In the lab, LiBO2 (P21/c) shows a volume of 9.26 Å³/atom (diffraction). Within GGA-PBEsol, LiBO2 in P21/c is found to have a cell volume per atom of 9 Å³/atom.